gamma-TiCu [P4/nmm]; DFT-PBEsol; volume: 13.9 Å³ per atom [measured: volume 14.22 Å³/atom (diffraction)]
In₂Ga₂P₃As [R3m], [0001] axis strained uniaxially by -1.5%; DFT-r2SCAN; volume: 23.4 Å³ per atom
BiBr₃ [C2/m]; HSE06@PBE; calculated band gap: 3.42 eV
KSrHfBiO₆ [P4₂/mmc]; LAK; mean electron effective mass: 0.31 electron masses
HfSnO₄ [P4/mmm]; GLLB-SC; mean electron effective mass: 0.31 electron masses
PdNiGeSi [Pmn21], -1% biaxial strain in the (001) plane; DFT-PBEsol; volume: 13.8 Å³ per atom
SnGe [F4̄3m]; PET-MAD-S 1.6 (machine-learned potential); volume: 29.1 Å³ per atom
MoFeB [P6̄2m]; vdW-DF-cx; net magnetic moment: 0.41 μB per atom
ScB5N6 [P3m1]; r²SCAN+D3(BJ); formation energy: -0.84 eV per atom
alpha-Si3N4 [P31c]; PBE+D3; mean electron effective mass: 0.70 electron masses [measured: Si3N4 (amorphous): electron mass 0.5 m_e (film, approximate value)]
orthorhombic GeSe; rVV10; calculated smallest direct gap: 0.914 eV [measured: smallest direct gap 1.15 eV (single crystal, room-temperature absorption)]
Ti₂VSnSe₈ [P3̄m1], (0001) in-plane biaxial strain of -2.4%; DFT-PBE; density of states within about 0.4 eV of the Fermi level: 0.399 states/eV per atom; spin polarisation near the Fermi level: 29.36 %; largest spin moment on one atom: 1.515 μB
Zr3SSe5 [P3m1]; rev-vdW-DF2; formation energy: -1.42 eV per atom
YGdO₃ [P3m1]; DFT-HSE06; net magnetic moment: 1.40 μB per atom
GeSi3 [Cm], -0.75% uniaxial strain along [100]; DFT-PBEsol; mean electron effective mass: 0.27 electron masses
coesite (SiO₂) [C2/c]; B3LYP; calculated smallest direct gap: 8.026 eV [measured: SiO2 (P42/mnm): optical gap 8.75 eV (single crystal, 290 K, optical absorption threshold)]